Calculated properties

| Formula | Space group | Case | Functional | Result | measured |
|---|---|---|---|---|---|
| Fe4IrCd5 | P4/mmm | - | PBEsol | crystallographic density Dx 10.47 g/cm3; average nearest-neighbor distance 2.715 Å; a-axis lattice constant 3.278 Å; cell length c 14.43 Å; mean first-shell distance at the Cd site 2.889 Å | - |
| Cd6S3Se4Sn | Cm, #8 | - | PBEsol | crystallographic density Dx 6.573 g/cm3; average nearest-neighbor distance 2.740 Å; a-axis lattice constant 17.15 Å; b lattice parameter 3.960 Å; cell length c 9.669 Å; interaxial angle β in the conventional cell 112.0 deg | - |
| ordered Ba0.5Ca0.5Se0.5Te0.5 | R3m, #160 | - | HSE06 | crystallographic density Dx 4.643 g/cm3; average nearest-neighbor distance 3.169 Å; a-axis lattice constant 4.586 Å; cell length c 22.62 Å; mean bond length between the Ca site and its 6 nearest neighbours 3.148 Å | - |
| Al4CoRh2Ru | R-3m, #166 | - | r2SCAN | crystallographic density Dx 7.716 g/cm3; average nearest-neighbor distance 2.511 Å; a-axis lattice constant 4.161 Å; cell length c 20.40 Å; mean bond length between the Ru site and its 8 nearest neighbours 2.558 Å | - |
| AlBa2NbO6 | Fm-3m, #225 | - | PBEsol | crystallographic density Dx 6.524 g/cm3; average nearest-neighbor distance 2.136 Å; a-axis lattice constant 7.934 Å; mean bond length between the Al site and its 6 nearest neighbours 1.964 Å | - |
| ordered Y2Si0.5Ge0.5Te | Imma, #74 | Imma ordering, 62% unlike pairs | r2SCAN | crystallographic density Dx 5.373 g/cm3; average nearest-neighbor distance 2.945 Å; a-axis lattice constant 8.495 Å; b lattice parameter 12.08 Å; cell length c 8.572 Å | - |
| AsB4GaSb4 | R3m, #160 | - | r2SCAN | crystallographic density Dx 5.876 g/cm3; average nearest-neighbor distance 2.251 Å; a-axis lattice constant 3.770 Å; cell length c 46.49 Å; mean bond length between the B site and its 4 nearest neighbours 2.284 Å | - |
| Al3S2SbSe | Cm, #8 | - | r²SCAN+rVV10 | crystallographic density Dx 3.758 g/cm3; average nearest-neighbor distance 2.356 Å; a-axis lattice constant 6.524 Å; b lattice parameter 10.35 Å; cell length c 5.494 Å; interaxial angle β in the conventional cell 124.5 deg | - |
| Sr2Sc2Se5 | Ima2 | - | r2SCAN | crystallographic density Dx 4.164 g/cm3; average nearest-neighbor distance 2.689 Å; a-axis lattice constant 19.18 Å; b lattice parameter 7.608 Å; cell length c 7.216 Å; mean first-shell distance at the Sc site 2.642 Å | - |
| Pt2RuNiSi4 | Pm | - | r2SCAN | crystallographic density Dx 9.845 g/cm3; average nearest-neighbor distance 2.370 Å; a-axis lattice constant 5.412 Å; b lattice parameter 3.430 Å; cell length c 6.018 Å; interaxial angle β in the conventional cell 90.51 deg | - |
| Ir2PtSi2 | P-3m1, #164 | - | PBEsol | crystallographic density Dx 14.66 g/cm3; average nearest-neighbor distance 2.416 Å; a-axis lattice constant 4.000 Å; mean bond length between the Pt site and its 6 nearest neighbours 2.566 Å | - |
| Ag2HgSnTe4 | Pmm2, #25 | - | r2SCAN | crystallographic density Dx 6.360 g/cm3; average nearest-neighbor distance 2.768 Å | - |
| NaPZn | P-6m2, #187 | - | HSE06 | crystallographic density Dx 3.135 g/cm3; average nearest-neighbor distance 2.626 Å; a-axis lattice constant 4.016 Å; cell length c 4.525 Å; mean bond length between the Na site and its 12 nearest neighbours 3.240 Å | - |
| PbGe2Si3N8 | Pm | - | r2SCAN | crystallographic density Dx 5.373 g/cm3; average nearest-neighbor distance 1.782 Å; a-axis lattice constant 7.846 Å; b lattice parameter 3.051 Å; cell length c 8.023 Å; interaxial angle β in the conventional cell 118.0 deg | - |
| cubic MoO3Pb | - | - | PBEsol | crystallographic density Dx 9.287 g/cm3; average nearest-neighbor distance 2.152 Å; a-axis lattice constant 3.975 Å; mean bond length between the Pb site and its 12 nearest neighbours 2.810 Å | a = 3.999 Å (neutron powder diffraction at room temperature) |
| Fe5Ni4Si3 | Imm2 | Imm2 order with 50% unlike pairs | PBEsol | crystallographic density Dx 7.816 g/cm3; average nearest-neighbor distance 2.372 Å; a-axis lattice constant 3.947 Å; b lattice parameter 11.88 Å; cell length c 5.423 Å | - |
| Be2CuScTe4 | I-42m, #121 | - | HSE06 | crystallographic density Dx 5.023 g/cm3; average nearest-neighbor distance 2.528 Å; a-axis lattice constant 5.796 Å; cell length c 12.54 Å; mean bond length between the Sc site and its 4 nearest neighbours 2.776 Å | - |
| Cr2IrRhZr4 | P4/mmm, #123 | - | PBEsol | crystallographic density Dx 9.430 g/cm3; average nearest-neighbor distance 2.785 Å; a-axis lattice constant 3.227 Å; cell length c 12.92 Å; mean bond length between the Zr site and its 14 nearest neighbours 2.981 Å | - |
| Al2NbRh2W | Imm2, #44 | - | r2SCAN | crystallographic density Dx 10.06 g/cm3; average nearest-neighbor distance 2.600 Å; a-axis lattice constant 5.023 Å; b lattice parameter 5.155 Å; cell length c 6.843 Å; mean bond length between the Al site and its 6 nearest neighbours 2.492 Å | - |
| orthorhombic Ca2Sn | - | - | r2SCAN | crystallographic density Dx 3.440 g/cm3; average nearest-neighbor distance 3.205 Å; a-axis lattice constant 7.932 Å; b lattice parameter 5.072 Å; cell length c 9.544 Å; mean bond length between the Sn site and its 10 nearest neighbours 3.480 Å | density = 3.47 g/cm³ (single crystal, 273 K), a = 7.975, b = 5.044 Å (experimental column, on the paper's own axes) |
| Co9CuSn2 | P-3m1, #164 | - | PBEsol | crystallographic density Dx 9.607 g/cm3; average nearest-neighbor distance 2.409 Å; a-axis lattice constant 4.060 Å; cell length c 10.07 Å; mean bond length between the Cu site and its 14 nearest neighbours 2.600 Å | - |
| GeNi4S4Se | R3m, #160 | - | r2SCAN | crystallographic density Dx 5.946 g/cm3; average nearest-neighbor distance 2.401 Å; a-axis lattice constant 3.444 Å; cell length c 41.98 Å; mean bond length between the Ni site and its 6 nearest neighbours 2.389 Å | - |
| BaCl6Pd | R-3m, #166 | - | r²SCAN+D3(BJ) | crystallographic density Dx 3.776 g/cm3; average nearest-neighbor distance 2.436 Å; cell length c 7.978 Å; mean bond length between the Ba site and its 6 nearest neighbours 3.213 Å | - |
| CMgSeSn | Amm2, #38 | - | r2SCAN | crystallographic density Dx 4.616 g/cm3; average nearest-neighbor distance 2.279 Å; a-axis lattice constant 7.664 Å; b lattice parameter 7.643 Å; cell length c 11.50 Å | - |
| Ag8Pb | I4/mmm, #139 | - | r2SCAN | crystallographic density Dx 10.69 g/cm3; mean bond length between the Pb site and its 12 nearest neighbours 3.029 Å | - |
| BaSe3Zr | I4/mcm, #140 | - | HSE06 | crystallographic density Dx 5.491 g/cm3; average nearest-neighbor distance 2.781 Å; a-axis lattice constant 7.243 Å; cell length c 10.73 Å; mean bond length between the Se site and its 2 nearest neighbours 2.656 Å | - |
| Ta4ReSe10 | Cm | - | r²SCAN+D3(BJ) | crystallographic density Dx 8.733 g/cm3; average nearest-neighbor distance 2.556 Å; a-axis lattice constant 18.78 Å; b lattice parameter 3.412 Å; cell length c 10.17 Å; interaxial angle β in the conventional cell 97.47 deg | - |
| AuCu2Li | I-4m2, #119 | - | r2SCAN | crystallographic density Dx 10.46 g/cm3; average nearest-neighbor distance 2.647 Å; a-axis lattice constant 3.751 Å; cell length c 7.472 Å; mean bond length between the Li site and its 12 nearest neighbours 2.649 Å | - |
| K3SeTaTe3 | Cm, #8 | Cm ordering, 44% unlike pairs | HSE06 | crystallographic density Dx 4.061 g/cm3; average nearest-neighbor distance 2.879 Å; a-axis lattice constant 12.94 Å; b lattice parameter 11.09 Å; cell length c 8.664 Å; interaxial angle β in the conventional cell 91.15 deg | - |
| Hf2NbTe6 | P-31c, #163 | - | r²SCAN+D3(BJ) | crystallographic density Dx 7.721 g/cm3; average nearest-neighbor distance 2.835 Å; a-axis lattice constant 6.683 Å; cell length c 13.52 Å | - |
| CoH6Sn | R-3, #148 | - | r2SCAN | crystallographic density Dx 4.665 g/cm3; average nearest-neighbor distance 1.597 Å; a-axis lattice constant 4.405 Å; cell length c 11.67 Å; mean bond length between the H site and its 2 nearest neighbours 1.736 Å | - |
| Nb3W2 | I4/mmm, #139 | - | r2SCAN | crystallographic density Dx 12.60 g/cm3; average nearest-neighbor distance 2.785 Å; a-axis lattice constant 3.238 Å; cell length c 16.25 Å; mean first-shell distance at the Nb site 2.960 Å | - |